According to r2SCAN meta-GGA, MnGaSi (space group P4/nmm) has a G of 81 GPa and a Young's modulus E of 198 GPa. At the r2SCAN meta-GGA level, VCo (space group Pm-3m) shows a G of 105 GPa and a Young's modulus E of 271 GPa. According to r2SCAN+D4, beta-P4S5 has a G of 8 GPa and a Young's modulus E of 20 GPa. At the r2SCAN meta-GGA level, C11b MoGe2 shows a G of 152 GPa and a Young's modulus E of 354 GPa. According to r2SCAN meta-GGA, ordered ZnTe0.5Se0.5 (space group R3m) has a G of 27 GPa and a Young's modulus E of 70 GPa. According to r2SCAN meta-GGA, C36 TiCo2 (space group P63/mmc) has a G of 62 GPa and a Young's modulus E of 165 GPa. At the r2SCAN meta-GGA level, W3MnB3 (space group Cmcm) shows a G of 194 GPa and a Young's modulus E of 482 GPa. At the r2SCAN meta-GGA level, Sc3CuO (space group Cmcm) shows a G of 55 GPa and a Young's modulus E of 140 GPa. Experimentally, Ti3Al (P63/mmc) has a shear modulus of 59 GPa and a Young's modulus of 145 GPa (α2). At the r2SCAN meta-GGA level, Ti3Al (space group P63/mmc) shows a G of 65.3 GPa and a Young's modulus E of 166 GPa. According to r2SCAN meta-GGA, Hf2NbAl (space group Cmcm) has a G of 52 GPa and a Young's modulus E of 137 GPa. At the r2SCAN meta-GGA level, LiAg2Cl3 (space group Cmc2_1) shows a G of 2 GPa and a Young's modulus E of 7 GPa. At the r2SCAN meta-GGA level, ZrGe3 (space group Cmcm) shows a G of 73 GPa and a Young's modulus E of 179 GPa. According to r2SCAN+rVV10, Cd2GeSiP4 (space group I-4) has a G of 40 GPa and a Young's modulus E of 103 GPa. At the DFT (PBEsol) level, Y3RuGe2 (space group Pnma) shows a G of 39 GPa and a Young's modulus E of 101 GPa. According to r2SCAN meta-GGA, MgBe2P2 (space group P-3m1) has a G of 64 GPa and a Young's modulus E of 157 GPa. At the r2SCAN meta-GGA level, RhZn7 (space group Fm-3m) shows a G of 45 GPa and a Young's modulus E of 121 GPa. At the DFT (PBEsol) level, Nb5Pd4As4 (space group I4/m) shows a G of 67 GPa and a Young's modulus E of 181 GPa. According to r2SCAN meta-GGA, Ta2NbOs (space group Fm-3m) has a G of 109 GPa and a Young's modulus E of 286 GPa. At the r2SCAN meta-GGA level, anti-Ruddlesden-Popper Sr4Sb2O (space group I4/mmm) shows a G of 31 GPa and a Young's modulus E of 75 GPa. According to r2SCAN meta-GGA, LaMg3Ni (space group P21/m) has a G of 17 GPa and a Young's modulus E of 46 GPa. At the r2SCAN meta-GGA level, NbV2O6 (space group P4_2/mnm) shows a G of 109 GPa and a Young's modulus E of 283 GPa. According to r2SCAN+rVV10, NaCdAs (space group P4/nmm) has a G of 20 GPa and a Young's modulus E of 51 GPa. According to r2SCAN meta-GGA, YMn8Ga4 (space group I-4m2) has a G of 57 GPa and a Young's modulus E of 127 GPa. At the r2SCAN meta-GGA level, Ti2V2C3 (space group C2/m) shows a G of 157 GPa and a Young's modulus E of 378 GPa. According to r2SCAN meta-GGA, BaSr2Br6 (space group P-31m) has a G of 7 GPa and a Young's modulus E of 18 GPa. According to r2SCAN+rVV10, CdAl4As4Se (space group R3m) has a G of 36 GPa and a Young's modulus E of 93 GPa. At the r2SCAN+rVV10 level, BaIn2P2 (space group P2_1/m) shows a G of 30 GPa and a Young's modulus E of 73.2 GPa. According to r2SCAN meta-GGA, CaCo2Si2 (space group I4/mmm) has a G of 90 GPa and a Young's modulus E of 217 GPa. According to r2SCAN meta-GGA, Ba3Ta4O12 (space group P-6m2) has a G of 56 GPa and a Young's modulus E of 147 GPa. According to r2SCAN meta-GGA, CdZn4S5 (space group Imm2) has a G of 31 GPa and a Young's modulus E of 81 GPa. At the r2SCAN meta-GGA level, ScZr3N4 (space group C2/m) shows a G of 167 GPa and a Young's modulus E of 410 GPa. According to r2SCAN meta-GGA, LaPtCuGe2 (space group P4/nmm) has a G of 50 GPa and a Young's modulus E of 130 GPa.